Simulation summary

DFT-r2SCAN gives Ba2 O6 Ti1 Zr1 [No. 25] a formation energy from the elements of -3.50 eV/atom.
PET-MAD-S 1.6 (machine-learned potential) gives Ge2 Si1 Ti1 [No. 115] a formation energy from the elements of 0.34 eV/atom.
DFT-PBEsol gives Cs2V2I3Br3 [P-6m2] (1 + 1 superlattice) a formation energy from the elements of -1.23 eV/atom.
PET-OMat-S+D3(BJ) (machine-learned potential) predicts that Ba3NBi [P63/mmc] has a formation energy from the elements of -0.85 eV/atom.
DFT (LDA) gives FeCoPdNi [Pmmm] (remark: doubtful: it includes the strain energy of another functional's geometry) a formation energy from the elements of 0.02 eV/atom.
PET-OMat-S (machine-learned potential) predicts that Al1 Ga1 In4 Sb6 [No. 156] (SL with (m, n) = (2, 2)) has a formation energy from the elements of -0.11 eV/atom.
MACE-MPA-0 (machine-learned potential) predicts that Co2 Mn1 Ni1 Y2 [No. 51] (SL with (m, n) = (1, 1)) has a formation energy from the elements of -0.19 eV/atom.
DFT-PBE predicts that Co1 Cu1 Ni2 [No. 156] (remark: doubtful: it includes the strain energy of another functional's geometry) has a formation energy from the elements of 0.07 eV/atom.
DFT-r2SCAN gives WGaB [Cmcm] a formation energy from the elements of -0.14 eV/atom.
SevenNet-l3i5 (machine-learned potential) predicts that Ge1 Mg2 O6 Sn1 [No. 6] (SL with (m, n) = (2, 2)) has a formation energy from the elements of -1.91 eV/atom.
optB86b-vdW predicts that Mn2Co2SbAs [P-4m2] (2 + 2 superlattice) (remark: doubtful: it includes the strain energy of another functional's geometry) has a formation energy from the elements of -0.10 eV/atom.
DFT-PBEsol gives Na6ZnSn2 [C2/m] (remark: doubtful: it includes the strain energy of another functional's geometry) a formation energy from the elements of -0.16 eV/atom.
MACE-MPA-0 (machine-learned potential) gives Al1 La1 Pt2 Si1 [No. 129] a formation energy from the elements of -1.12 eV/atom.
Measurements on YTaO4 (P2/c) find a formation enthalpy of -2067 kJ/mol (M' monoclinic, powder, 298 K, oxide melt solution calorimetry with literature oxide enthalpies). WC gives M'-type yttrium tantalate (remark: doubtful: it includes the strain energy of another functional's geometry) a formation energy from the elements of -3.34 eV/atom.
PET-OMat-S (machine-learned potential) predicts that C2 Mo2 Nb1 Si2 W1 [No. 156] (SL with (m, n) = (1, 1)) has a formation energy from the elements of -0.15 eV/atom.
DFT-PBE predicts that YNbO4 [P2/c] (remark: doubtful: it includes the strain energy of another functional's geometry) has a formation energy from the elements of -3.16 eV/atom.
DFT-PBE gives WSiGe [Pmmn] (2 + 2 superlattice) a formation energy from the elements of -0.12 eV/atom.
DFT-PBEsol predicts that Cd1 Cu1 K1 S2 [No. 119] has a formation energy from the elements of -0.66 eV/atom.
PET-OMAD-S (machine-learned potential) gives Ge1 Mg1 N4 Si1 Sn1 [No. 8] (SL with (m, n) = (1, 1)) a formation energy from the elements of -0.51 eV/atom.
MACE-MPA-0 (machine-learned potential) predicts that TiPd2NiSi4 [Pm] has a formation energy from the elements of -0.46 eV/atom.
DFT-PBE predicts that Co1 Cu1 [No. 123] (SL with (m, n) = (1, 1)) has a formation energy from the elements of 0.17 eV/atom.
rSCAN predicts that Pb2CSn [P3m1] (remark: doubtful: it includes the strain energy of another functional's geometry) has a formation energy from the elements of 0.76 eV/atom.
DFT-PBEsol predicts that LiCdB2 [P-3m1] (4 + 4 superlattice) has a formation energy from the elements of 0.23 eV/atom.
DFT-PBE gives Co4 Ir1 Pd1 Pt2 [No. 13] (SL with (m, n) = (2, 2)) (remark: doubtful: it includes the strain energy of another functional's geometry) a formation energy from the elements of 0.06 eV/atom.
PET-OMat-S (machine-learned potential) predicts that Co1 Fe1 Mn1 [No. 107] has a formation energy from the elements of 0.05 eV/atom.
DFT-r2SCAN gives Pb1 S1 Sn1 Te1 [No. 6] (SL with (m, n) = (1, 1)) (remark: doubtful: it includes the strain energy of another functional's geometry) a formation energy from the elements of -0.41 eV/atom.
DFT-PBEsol predicts that Pt1 Se4 Sn1 [No. 12] (remark: doubtful: it includes the strain energy of another functional's geometry) has a formation energy from the elements of -0.38 eV/atom.
DFT-PBE predicts that Bi1 Ca2 [No. 139] (remark: doubtful: it includes the strain energy of another functional's geometry) has a formation energy from the elements of -0.77 eV/atom.
PET-MAD-S 1.6 (machine-learned potential) predicts that Cu2 S2 Se2 Sn1 Zn1 [No. 5] (SL with (m, n) = (1, 1)) has a formation energy from the elements of -0.53 eV/atom.
DFT-PBE predicts that RbKNb2O6 [P4mm] (1 + 1 superlattice) has a formation energy from the elements of -2.51 eV/atom.
DFT (LDA) gives a two-dimensional crystal of Bi1 Sb1 Te3 (remark: doubtful: it includes the strain energy of another functional's geometry) a formation energy from the elements of -0.09 eV/atom.
DFT-r2SCAN gives VTaO4 [I-4m2] (remark: doubtful: it includes the strain energy of another functional's geometry) a formation energy from the elements of -2.91 eV/atom.